Simulation summary

With DFT (r2SCAN), we obtain for Tl3P11 (No. 60) a computed bandgap energy of 0.86 eV.
Calculations on Bi2Si2O7 (No. 12) with hybrid DFT (HSE06) yield a computed bandgap energy of 3.49 eV.
Calculations on Ca2YAu3 (No. 63) with r2SCAN+rVV10 yield a computed bandgap energy of 0.00 eV.
With hybrid DFT (HSE06), we obtain for ordered Mg0.75Hg0.25O (No. 31) a computed bandgap energy of 2.59 eV.
Calculations on InCrCl6 (No. 5) with hybrid DFT (HSE06) yield a computed bandgap energy of 4.28 eV.
With r2SCAN+rVV10, we obtain for BiAs2Te3 (No. 164) a computed bandgap energy of 0.00 eV.
With DFT (r2SCAN), we obtain for Sc5GaS4 (No. 87) a computed bandgap energy of 0.00 eV.
With hybrid DFT (HSE06), we obtain for Cu2CdGeTe2S2 (No. 5) a computed bandgap energy of 1.05 eV.
Calculations on CaHfPt2 (No. 225) with DFT (r2SCAN) yield a computed bandgap energy of 0.00 eV.
Calculations on AgMgGaTe3 (C2221) with hybrid DFT (HSE06) yield a computed bandgap energy of 1.78 eV.
With DFT (r2SCAN), we obtain for BeInAlTe4 (No. 82) a computed bandgap energy of 1.40 eV.
With hybrid DFT (HSE06), we obtain for Cu2MgSnTe4 (I-42m) a computed bandgap energy of 0.89 eV.
Calculations on InSn2Te3 (No. 164) with optB86b-vdW yield a computed bandgap energy of 0.00 eV.
With DFT (r2SCAN), we obtain for Sc5Ni2 (No. 15) a computed bandgap energy of 0.00 eV.
Calculations on ordered CaTe0.5Se0.5 (No. 160) with DD-RSH-CAM with spin-orbit coupling yield a computed bandgap energy of 4.06 eV.
With r2SCANh, we obtain for Li3Ni5O10 (P1) a computed bandgap energy of 1.40 eV.
With DFT (r2SCAN), we obtain for MgVF5 (No. 15) a computed bandgap energy of 1.05 eV.
With GW (G0W0@r2SCAN), we obtain for Sr2PdO3 (No. 71) (start: r²SCAN) a computed bandgap energy of 2.17 eV.
With DFT (r2SCAN), we obtain for SrAgGe2 (No. 62) a computed bandgap energy of 0.00 eV.
With DD-RSH-CAM with spin-orbit coupling, we obtain for zincblende CdS a computed bandgap energy of 2.68 eV. When it is measured, the band gap is 2.42 eV (sphalerite, 298 K).
Calculations on BaCu2GeS4 (No. 152) with hybrid DFT (HSE06) yield a computed bandgap energy of 2.42 eV. As measured, BaCu2GeS4 (P3121) has a band gap of 2.49 eV (UV-vis diffuse reflectance).
Calculations on K2Na3SiP3 (No. 62) with DFT (r2SCAN) yield a computed bandgap energy of 1.09 eV.
Calculations on LiCaN (No. 62) with hybrid DFT (HSE06) yield a computed bandgap energy of 2.43 eV.
With hybrid DFT (HSE06), we obtain for TlLaTe4 (No. 125) a computed bandgap energy of 0.81 eV.
Calculations on V4O9 (No. 62) with DFT (r2SCAN) yield a computed bandgap energy of 0.00 eV.
With hybrid DFT (HSE06), we obtain for Ca3CdO4 (No. 44) a computed bandgap energy of 3.39 eV.
With hybrid DFT (HSE06), we obtain for chrysoberyl (BeAl2O4) a computed bandgap energy of 8.33 eV. Experimentally, it has a band gap of 9.0 eV (chrysoberyl, single crystal).
Calculations on Zr7O11N2 (No. 1) with G0W0 with spin-orbit coupling yield a computed bandgap energy of 4.86 eV.
Calculations on Sr5Ta2O10 (No. 36) with r2SCANh yield a computed bandgap energy of 4.51 eV.
Calculations on Th2(CN2)N2 (P-3m1) with hybrid DFT (HSE06) yield a computed bandgap energy of 3.14 eV.
Calculations on Dy12Ge5S28 (No. 1) with r2SCANh (remark: 4f levels left out) yield a computed bandgap energy of 1.96 eV.
With hybrid DFT (HSE06), we obtain for Al2Te3 (No. 9) a computed bandgap energy of 2.09 eV. Measurements on Al2Te3 (phase not stated) find a band gap of 2.4 eV.